Simulation summary

Compound	Symmetry	Case	Functional	Remark	Result	lab value
Sb4GaVSe10	Cm	-	PW91	doubtful: it includes the strain energy of another functional's geometry	energy of formation -0.26 eV/atom	-
ordered Ti0.25Zr0.75O2	I4/mmm	lattice fixed to that of HfZr3O8	DFT (r2SCAN)	-	mean distance to the nearest neighbour 2.172 Å; mean distance from the Ti site to its 8 nearest neighbours 2.158 Å	-
WMoPt3Al7	P312	-	DFT (r2SCAN)	-	lattice constant a 4.942 Å; lattice constant c 8.491 Å; density 9.745 g/cm³; mean distance to the nearest neighbour 2.672 Å; shortest distance from Al to its first shell of neighbours 2.657 Å; longest distance from Al to its first shell of neighbours 2.916 Å	-
ordered Sn0.5Ge0.25Si0.25	Pmm2	-	GFN1-xTB (tight binding)	-	volume 27.6 Å³/atom	-
BiSeI	Pnma	-	CHGNet 0.3.0+D3(BJ) (machine-learned potential)	-	volume 30.5 Å³/atom	volume = 32.34 Å³/atom (293 K, diffraction)
ZrP2S6	Fdd2	-	DFT (PBEsol)	-	lattice constant a 7.853 Å; lattice constant b 11.53 Å; lattice constant c 21.83 Å; density 2.321 g/cm³; mean distance to the nearest neighbour 2.084 Å; shortest distance from Zr to its first shell of neighbours 2.544 Å	-
Cu2PbGeS4	I-4	under biaxial strain of +1.2% in the (001) plane	PET-MAD-S 1.6 (machine-learned potential)	-	volume 21.9 Å³/atom	-
KEuPt2As2	P-3m1	-	DFT (PBEsol)	-	volume 23.6 Å³/atom	-
InBAsSb	R3m	-	LAK	-	calculated band gap 0.26 eV	-
HfZrSe2Te2	-	sheet, +3% biaxial strain in its plane	MS2	doubtful	electron affinity 4.94 eV	-
SrCaFe2O6	P4/mmm	-	DFT (PBEsol)	doubtful: it includes the strain energy of another functional's geometry	energy of formation -2.03 eV/atom	-
HfSSe	-	sheet	HSEsol	-	calculated smallest direct gap 1.307 eV	-
CoCuAl	F-43m	+1.5% biaxial strain in the (111) plane	DFT (LDA)	-	density of states within about 0.2 eV of the Fermi level 1.022 states/eV per atom; mean Fermi velocity 2.588 10⁵ m/s; spin polarisation near the Fermi level -39.13 %; largest spin moment on one atom 0.593 μB	-
4H-tin(IV) sulfide	-	(0001) plane strained biaxially by +1.6%, remaining dimensions unchanged	PBE+D3(BJ)	-	mean distance to the nearest neighbour 2.600 Å; shortest distance from S to its first shell of neighbours 2.600 Å; longest distance from S to its first shell of neighbours 2.601 Å	-
L12 Pt3Fe	Pm-3m	-	r²SCAN+rVV10	-	net moment 1.16 μB/atom	Pt3Fe (disordered, Fm-3m): saturation moment per atom = 1 μB (disordered by plastic deformation, 24.9 at.% Fe)
Th3Tl5	Cmcm	-	DFT (r2SCAN)	-	energy of formation -0.26 eV/atom	-
zinc-blende magnesium selenide	-	-	DFT (PBEsol)	-	volume 26.2 Å³/atom	-
Bi	Pm-3m	at 10 GPa	DFT (PBE)	-	mean Fermi velocity 18.19 10⁵ m/s	-
Hg2SO4 (mercury(I) sulfate)	P2/c	under biaxial strain of -2% in the (001) plane	vdW-DF2	-	mean electron mass 0.33 m_e	-
ordered Mg0.75Zn0.25O	Cm	-	MACE-MPA-0 (machine-learned potential)	-	energy of formation -2.47 eV/atom	-
CaMgOS	R3m	at 2.5 GPa	HSE06@PBE	-	calculated smallest direct gap 3.359 eV	-
Cu2InGaO4	P-3m1	-	GW (G0W0@PBEsol)	-	calculated band gap 1.37 eV	-
ordered Sn0.125Ge0.875	Amm2	-	GFN1-xTB (tight binding)	-	volume 25.2 Å³/atom	-
InGaPAs	Pmm2	-1.5% biaxial strain in the (001) plane	DFT (PBE)	-	volume 24.6 Å³/atom	-
Pb3ZrTi2O9	Cm	-	DFT (r2SCAN)	-	lowest optical phonon at the zone centre (negative if imaginary) 34.57 cm⁻¹	-
BaZnOS (barium zinc oxysulfide)	Cmcm	under biaxial strain of +1.2% in the (100) plane	DFT (PBEsol)	-	energy relative to the unstrained cell 1.790 meV/atom; mean in-plane stress, positive in tension 1.523 GPa	-
CdPbSSe	R3m	+1.6% biaxial strain in the (0001) plane, other dimensions held	CHGNet 0.3.0 (machine-learned potential)	-	energy relative to the unstrained cell 3.603 meV/atom; mean in-plane stress, positive in tension 1.336 GPa	-
HfTaTiN3	Imm2	-	SevenNet-0 (machine-learned potential)	-	energy of formation -1.55 eV/atom	-
InAl2SbAs2	Imm2	-	HSE06@PBE	-	calculated band gap 1.08 eV	-
KAlTe2	I4/mcm	under biaxial strain of +2% in the (001) plane	GLLB-SC	-	calculated band gap 3.26 eV	-
HfTiS4	-	sheet, +1% biaxial strain in its plane	PET-OMat-S (machine-learned potential)	-	energy relative to the unstrained cell 2.104 meV/atom; mean in-plane stress, positive in tension 0.911 N/m	-
In2AlP3	P3m1	-	DFT (LDA)	-	calculated band gap 1.04 eV	-